Computed values

## BAlP₂ in P3m1, No. 156
PBEsol results
volume: 15.8 Å³/atom

## Al₂BP₃ in P3m1, No. 156
BLYP results
volume: 18.9 Å³/atom

## LaAuGe in P6₃mc, No. 186, +0.75% equibiaxial strain in (0001)
PBE results
volume: 24.4 Å³/atom
measured: unstrained LaAuGe (P63mc): volume 23.45 Å³/atom (diffraction)

## D022 titanium trialuminide, under an applied pressure of 9 GPa
EAM (force field) results
remark: doubtful: it relaxed to a cell whose proportions differ from the given one's by over 8%
volume: 15.6 Å³/atom

## AlBN₂ in P-4m2, No. 115
PBEsol results
volume: 8.0 Å³/atom

## fcc copper, +0.8% equibiaxial strain in (001)
PBE results
volume: 12.0 Å³/atom
measured: unstrained Cu (Fm-3m): volume 11.79 Å³/atom (293 K, diffraction)

## PtNiAl3 in P3m1
r2SCAN results
volume: 14.8 Å³/atom

## cubic lithium sulphide
PBE results
volume: 15.5 Å³/atom
measured: volume 15.62 Å³/atom (diffraction)

## 2H delafossite AlAuO₂
PBEsol results
volume: 11.1 Å³/atom

## Ta2AlB6 in R-3m
PET-OMAD-S (machine-learned potential) results
volume: 8.9 Å³/atom

## TaRuCN in P3m1, No. 156
MACE-MPA-0 (machine-learned potential) results
volume: 11.1 Å³/atom

## B20 PtAl
EAM (force field) results
volume: 15.3 Å³/atom

## CsAu3Te2 in P-3m1
r2SCAN results
volume: 35.8 Å³/atom

## BN in F-43m
PBEsol results
volume: 5.9 Å³/atom
measured: volume 5.91 Å³/atom (diffraction)

## HfPd2Si2 in I4/mmm
PET-OMAD-S (machine-learned potential) results
volume: 15.3 Å³/atom

## t-zirconium dioxide, under an applied pressure of 5 GPa
PBEsol results
volume: 10.8 Å³/atom
measured: ZrO2 (P42/nmc) at ambient pressure: volume 11.13 Å³/atom (diffraction)

## B1 strontium telluride, under an applied pressure of 2 GPa
PET-OMAD-S (machine-learned potential) results
volume: 34.2 Å³/atom

## β-cobalt aluminide
PBEsol results
volume: 11.2 Å³/atom

## Mg₄RhAu₃ in Im-3m, No. 229
LDA results
volume: 16.0 Å³/atom

## rock-salt zirconium mononitride
PBE results
volume: 12.0 Å³/atom
measured: volume 11.99 Å³/atom (diffraction)

## CaGaC in P4/nmm
PBEsol results
volume: 17.0 Å³/atom

## ordered AlP₀.₅As₀.₅ in R3m, No. 160
r2SCAN results
volume: 21.6 Å³/atom

## Ca2SeO in P4/mmm
PBEsol results
volume: 20.2 Å³/atom

## InAl₂PAs₂ in P3m1, No. 156
PBEsol results
volume: 23.7 Å³/atom

## ordered Mg₀.₅Zn₀.₅S₀.₅Se₀.₅ in Pmm2, No. 25, +1.6% equibiaxial strain in (010)
PET-OMat-S (machine-learned potential) results
volume: 23.9 Å³/atom

## trigonal yttrium oxyfluoride, under an applied pressure of 10 GPa
PBEsol results
volume: 12.0 Å³/atom
measured: YOF (R-3m) at ambient pressure: volume 13.10 Å³/atom (diffraction)

## cubic Rb3Sb in Fm-3m
PBEsol results
volume: 42.0 Å³/atom

## ordered PtGe₀.₅Si₀.₅ in P4mm, No. 99
r2SCAN results
volume: 15.3 Å³/atom

## Ru₂CuAl in I-4m2, No. 119
PBEsol results
volume: 13.0 Å³/atom

## TiMo in Pm-3m, No. 221
PBEsol results
volume: 15.3 Å³/atom

## O3-NaRhO₂ in R-3m, No. 166
PET-OMat-S (machine-learned potential) results
volume: 11.1 Å³/atom
measured: volume 10.75 Å³/atom (diffraction)

## CrB-type tantalum monoboride
PBEsol results
volume: 11.1 Å³/atom
measured: volume 11.21 Å³/atom (diffraction)